We ran GGA-PBEsol on LiAg2NbSe4 (No. 111) and found that its elastic constant C33 is 28.09 GPa, its elastic constant C44 is 3.36 GPa and its Poisson's ratio (Hill average) is 0.299.
We ran r²SCAN on In4AlPAs4 (No. 44) (+1% uniaxial strain along [100]) and found that its energy relative to the unstrained cell is 0.721 meV/atom and its uniaxial stress, positive in tension is 0.861 GPa.
When BaPtZn2 (No. 166) is calculated with GGA-PBEsol, the volume is 23.1 Å³/atom.
When orthorhombic SnSe (No. 62) is calculated with rVV10, the volume is 28.9 Å³/atom. When SnSe (Fm-3m) is measured, the volume is 27.27 Å³/atom (diffraction).
We ran r²SCAN on MgMnPt2 (No. 47) (+2.25% uniaxial strain along [110], other dimensions held) and found that its net magnetic moment is 0.00 μB/atom.
We ran HSE on BaSrFe2C6 (No. 225) and found that its density of states within about 0.2 eV of the Fermi level is 0.391 states/eV per atom, its spin polarisation near the Fermi level is 40.48 % and its largest spin moment on one atom is 2.644 μB.
When InGa3PSb2As (No. 25) is calculated with DFT-LDA (remark: without LO-TO splitting), the highest zone-center phonon frequency is 317 cm-1.
When CrB3 (No. 166) (on the lattice of WB3) is calculated with GGA-PBEsol (remark: doubtful: the average over energy may be far from the value at the Fermi level itself, and can even change the other way), the density of states within about 0.2 eV of the Fermi level is 0.421 states/eV per atom.